Calculated properties

crystal & space group & system & theory & remark & result & measured \\
\hline
ZrNi5Al4 & No. 123 & (110) slab, 4.1 Å film & HSE06 & doubtful: it includes the strain energy of another functional's geometry & surface energy γ 1.64 J m⁻² & - \\
low-temperature monoclinic bismuth(III) phosphate & - & antimony atom occupying a phosphorus lattice site, 1 in 4 & HSE06 & - & calculated widest band gap in the vicinity of the Fermi level 4.400 eV; calculated HOMO-LUMO gap 4.400 eV & undoped BiPO4 (P21/c): band gap = 3.87 eV (powder, diffuse reflectance) \\
Y5Ru4Ga & No. 123 & neutral yttrium vacancy (13-fold site), 40-atom cell & r²SCAN & - & electronic density of states near the Fermi level (within about 0.4 eV) 0.666 states/eV per atom & - \\
MgRhIn2 & No. 63 & (001) slab, 8.4 Å film & HSE06 & - & calculated energy band gap 0.00 eV & - \\
TiPd2 & No. 139 & - & r²SCAN & - & lattice constant a 3.242 Å; c 8.688 Å; ρ 9.480 g/cm^3; average nearest-neighbor distance 2.668 Å; shortest interatomic distance 2.668 Å & a = 3.24, c = 8.48 Å (MoSi2 type) \\
PdCuSn & No. 139 & (001) slab, 6.8 Å film & r²SCAN & - & surface energy γ 0.76 J m⁻² & - \\
RhCo3Ni2Al6 & No. 12 & (001) slab, 18.3 Å film & HSEsol & - & net spin moment 0.31 μB/atom & - \\
In (indium metal) & No. 213 & (001) slab, 6.0 Å film & r²SCAN & - & surface energy γ 0.34 J m⁻² & In (I4/mmm): mean surface energy = 0.63 J/m² (generally measured just below melting point) \\
Sc3PtGa2Al3 & No. 189 & (10-10) slab, 17.3 Å film & PBEsol & - & work function 3.75 eV & - \\
ordered Mg0.5Zn0.5Al2O4 & No. 160 & neutral aluminum vacancy (4-fold site), 56-atom cell & r²SCAN & - & average outward breathing displacement of the defect's nearest neighbours 0.257 Å; maximum displacement of a host atom from its unrelaxed position 0.328 Å & - \\
BaBiBO4 (barium bismuth oxyborate) & No. 12 & - & r2SCAN+D3(BJ)-ATM & - & electron effective mass 0.77 m_0 & - \\
Ga2Al2BP5 & No. 8 & - & HSE06 & doubtful: it includes the strain energy of another functional's geometry & alloy formation enthalpy from the Cm parent compounds Ga2Al3P5 and Ga2B3P5 61.27 meV atom⁻¹ & - \\
BaIrO3 (barium iridium trioxide) & No. 186 & (10-10) slab, 9.9 Å film & optB88-vdW & doubtful: it includes the strain energy of another functional's geometry & surface energy γ 0.83 J m⁻² & - \\
BaIrSbO6 & No. 149 & neutral oxygen vacancy, 27-atom cell, from the pure elements & mBEEF & doubtful: it includes the strain energy of another functional's geometry & E_form 3.27 eV & - \\
Pb3SnS2Se2 & No. 65 & - & mBJ & - & calculated widest band gap in the vicinity of the Fermi level 0.421 eV; calculated HOMO-LUMO gap 0.421 eV & - \\
Ba2AuN & R3m & (11-20) surface, 7.9 Å film & HSE06 & - & calculated Eg (direct) 1.389 eV & - \\